Computed values

Compound	Space group	System	Theory	Result	measured
anti-CdCl2-type Cs<sub>2</sub>O	-	-1.2% biaxial strain in the (0001) plane	MACE-MPA-0 (machine-learned potential)	mean atomic volume 39.6 Å³/atom	unstrained Cs2O (R-3m): volume = 33.10 Å³/atom (diffraction)
AsPSeTe2	R3m	-	PET-OMAD-S+D3(BJ) (machine-learned potential)	E<sub>form</sub> -0.01 eV atom⁻¹	-
PdCdSb3	I4mm	-	rVV10	density 7.573 g cm⁻³; average nearest-neighbor distance 2.914 angstrom; a 3.838 angstrom; length of lattice vector c 17.39 angstrom; avg. NN distance at the Pd site (10 neighbors) 3.049 angstrom	-
Ti<sub>2</sub>Gd<sub>2</sub>O<sub>7</sub> pyrochlore	-	-	PBE+U	E<sub>form</sub> -3.72 eV atom⁻¹	formation enthalpy = -3823 kJ/mol (high-temperature oxide melt solution calorimetry)